Simulation summary

Q: What does HSE06 give for HfTiAg (space group P4/nmm)?
A: The bulk modulus is 117 GPa.

Task: estimate the v2-sregTM result for ordered In0.5Ga0.5 (space group P-6m2).
Answer: density of states within about 0.2 eV of the Fermi level 0.452 states/eV per atom and mean Fermi velocity 13.40 10⁵ m/s

Q: What does PBEsol give for KTaO3 (space group Cmmm)?
A: The lowest optical phonon at the zone centre (negative if imaginary) is 55.19 cm⁻¹.

Q: What does r2SCAN+SOC give for Ag2Cu3Al3 (space group R32) (on the lattice of Ag2Zn3Al3)?
A: The density of states within about 0.2 eV of the Fermi level is 0.307 states/eV per atom.

Task: estimate the PBEsol result for RbLuTe2 (space group P63/mmc).
Answer: elastic constant C13 18.58 GPa, elastic constant C33 54.98 GPa, elastic constant C44 19.81 GPa, Poisson's ratio (Hill average) 0.250, longitudinal speed of sound in a polycrystal 2.994 km/s and transverse speed of sound in a polycrystal 1.730 km/s

Task: estimate the WC result for Zr4NiRu (space group I422).
Answer: density of states within about 0.2 eV of the Fermi level 1.269 states/eV per atom

Task: estimate the HSE06 result for NbTiN (space group P31m) (remark: doubtful: it includes the strain energy of another functional's geometry).
Answer: formation energy -1.3 eV/atom

Q: What does B3PW91 give for HgTe (space group F-43m) (-1.5% uniaxial strain along [110])?
A: The uniaxial stress, positive in tension is -0.618 GPa.

Q: What does HSE06 give for Mg2Sc6NO (space group Fm-3m)?
A: The shear modulus (Hill average) is 73.40 GPa, the Young's modulus (Hill average) is 174.6 GPa, the elastic constant C11 is 168.4 GPa, the elastic constant C12 is 56.44 GPa, the elastic constant C44 is 88.01 GPa and the Poisson's ratio (Hill average) is 0.190.

Task: estimate the MACE-MPA-0 (machine-learned potential) result for In2Te (space group R-3m) (under 4 GPa pressure).
Answer: lowest optical phonon at the zone centre (negative if imaginary) 54.15 cm⁻¹

Q: What does rVV10 give for SnHfSSe3 (space group Cm)?
A: The volume is 26 Å³/atom.

Q: What does PET-OMAD-S (machine-learned potential) give for GeNb3C3Sn (space group R3m)?
A: The elastic constant C44 is 14.18 GPa, the Poisson's ratio (Hill average) is 0.406, the longitudinal speed of sound in a polycrystal is 5.352 km/s, the transverse speed of sound in a polycrystal is 2.129 km/s and the elastic Debye temperature is 284.4 K.

Q: What does PBEsol give for Nb2TaMo3 (space group P2/m)?
A: The calculated band gap is 0.0 eV.

Q: What does PBEsol give for delafossite PdCoO2 (+2.4% equibiaxial strain in (0001))?
A: The density of states within about 0.2 eV of the Fermi level is 0.179 states/eV per atom, the mean Fermi velocity is 4.863 10⁵ m/s, the energy relative to the unstrained cell is 13.30 meV/atom and the mean in-plane stress, positive in tension is 8.395 GPa.

Q: What does PBEsol give for ScCuAg2 (space group P4mm)?
A: The lowest optical phonon at the zone centre (negative if imaginary) is 125.6 cm⁻¹.

Q: What does WC give for LaRuSi3 (space group I4mm)?
A: The calculated band gap is 0.0 eV.
In experiments on it, the band gap is 0 eV (a metal, no gap).

Task: estimate the vdW-DF2 result for MoO2F2 (space group Pmc21).
Answer: highest zone-centre vibration of the computed cell 954.9 cm⁻¹

Task: estimate the PBEsol result for Ca3SnPb2Se6 (space group C2/m).
Answer: shear modulus (Hill average) 29.79 GPa, Young's modulus (Hill average) 75.35 GPa, highest zone-centre vibration of the computed cell 172.9 cm⁻¹, energy of mixing from CaPbSe2 and CaSnSe2 in the P4/mmm structure 0.462 meV/atom, Poisson's ratio (Hill average) 0.265 and longitudinal speed of sound in a polycrystal 3.990 km/s

Task: estimate the PBEsol result for CsO4I (space group I4_1/amd).
Answer: static dielectric constant 8

Q: What does PBEsol give for PdAu2In (space group P4/mmm)?
A: The elastic constant C13 is 141.5 GPa, the elastic constant C33 is 181.7 GPa, the elastic constant C44 is 39.41 GPa, the Drude plasma energy (mean over directions) is 6.524 eV, the Drude plasma energy (in the basal plane) is 6.847 eV and the Drude plasma energy (along c) is 5.825 eV.

Task: estimate the LDA result for K3RbF4 (space group Cmmm) (remark: doubtful: it includes the strain energy of another functional's geometry).
Answer: formation energy -2.9 eV/atom

Q: What does MACE-MPA-0 (machine-learned potential) give for Rb2BeO2 (space group I4/mmm)?
A: The shear modulus (Hill average) is 8.17 GPa, the Young's modulus (Hill average) is 21.94 GPa, the elastic constant C11 is 36.42 GPa, the elastic constant C12 is 13.35 GPa, the elastic constant C13 is 15.52 GPa and the elastic constant C33 is 49.86 GPa.

Q: What does LDA give for MgZr3O (space group Pm-3m)?
A: The shear modulus (Hill average) is 31.50 GPa, the Young's modulus (Hill average) is 87.68 GPa, the elastic constant C11 is 170.9 GPa, the elastic constant C12 is 116.9 GPa, the elastic constant C44 is 34.90 GPa and the Poisson's ratio (Hill average) is 0.392.

Q: What does SCAN+rVV10 give for AlN (space group F-43m)?
A: The volume is 10 Å³/atom.
Experiment gives AlN (P63mc) a volume of 10.43 Å³/atom (diffraction).

Q: What does MACE-MPA-0 (machine-learned potential) give for TiRhCu (space group C2/c) (+1.5% equibiaxial strain in (010)) (remark: without LO-TO splitting)?
A: The highest zone-center phonon is 248 cm-1.

Task: estimate the PET-OMAD-S (machine-learned potential) result for Hg3STe2 (space group P63mc).
Answer: elastic constant C44 10.27 GPa, Poisson's ratio (Hill average) 0.376, longitudinal speed of sound in a polycrystal 2.761 km/s, transverse speed of sound in a polycrystal 1.233 km/s and elastic Debye temperature 131.2 K

Q: What does HSE06 give for CsRbH2Se2 (space group Pm)?
A: The calculated band gap is 3.6 eV.

Q: What does HSE06 give for W2PtNi (space group Pmm2)?
A: The density of states within about 0.2 eV of the Fermi level is 0.435 states/eV per atom and the mean Fermi velocity is 5.500 10⁵ m/s.

Task: estimate the PET-OMat-S+D3(BJ) (machine-learned potential) result for ordered Al0.5Ga0.5Te (space group Cm).
Answer: formation energy -0.3 eV/atom

Q: What does PBEsol+SOC give for CoPt3 (space group C2/m) (+3.6% equibiaxial strain in (001))?
A: The magnetic moment is 0.7 μB/atom.
As measured, unstrained Co0.25Pt0.75 (Pm-3m) has a saturation moment per atom of 0.61 μB.

Task: estimate the N12 result for ZrPtNi4 (space group F-43m).
Answer: lowest optical phonon at the zone centre (negative if imaginary) 116.0 cm⁻¹

Q: What does PBEsol give for Fe6Al3V2Si (space group Cmmm)?
A: The transverse speed of sound in a polycrystal is 4.539 km/s and the elastic Debye temperature is 672.9 K.